We ran DFT-r2SCAN on Ac2PtN2 (space group I4/mmm, No. 139) and found that its volume is 19.7 Å³ per atom.
We ran DFT-r2SCAN on Be2SrN2 (space group I4/mcm, No. 140) and found that its volume is 11.8 Å³ per atom. When it is measured, the volume is 11.93 Å³/atom (diffraction).
When Cu3P (space group P-3m1, No. 164) is calculated with DFT-r2SCAN, the volume is 12.4 Å³ per atom. Experiment gives it a volume of 13.03 Å³/atom (diffraction).
When AuNa2O2 (space group Ibam, No. 72) is calculated with HSE06+D3, the volume is 15.3 Å³ per atom.
We ran r2SCAN+U on Fe3O6H (space group Cmc2_1, No. 36) and found that its volume is 11.2 Å³ per atom.
We ran r2SCAN+rVV10 on GdSb2O4Br (space group P21/c) and found that its volume is 17.4 Å³ per atom.
We ran r2SCAN+U on CoCuF6 (space group P2_1/c, No. 14) and found that its volume is 11.8 Å³ per atom.
When InNaF4 (space group I4_1/amd, No. 141) is calculated with DFT-r2SCAN, the volume is 11.9 Å³ per atom.
When CdBiSe2Cl (space group Pnma, No. 62) is calculated with r2SCAN+D3, the volume is 25.9 Å³ per atom.
We ran DFT-r2SCAN on Ir9Mo2U (space group R-3m, No. 166) and found that its volume is 15.0 Å³ per atom.
We ran HSEsol on PdK2Br5 (space group P4/mmm, No. 123) and found that its volume is 33.2 Å³ per atom.
We ran DFT-r2SCAN on AlIrSi (space group P2_1/m, No. 11) and found that its volume is 16.9 Å³ per atom.
We ran DFT-HSE06 on CaGaAlSe4 (space group I-4) and found that its volume is 27.1 Å³ per atom.
We ran r2SCAN+U on NiPb2TeO6 (space group R-3, No. 148) and found that its volume is 12.7 Å³ per atom.
We ran rev-vdW-DF2 on SbS2ClF6 (space group Cm) and found that its volume is 20.1 Å³ per atom.
When HoTlF4 (space group Cmcm, No. 63) is calculated with DFT-r2SCAN, the volume is 19.9 Å³ per atom.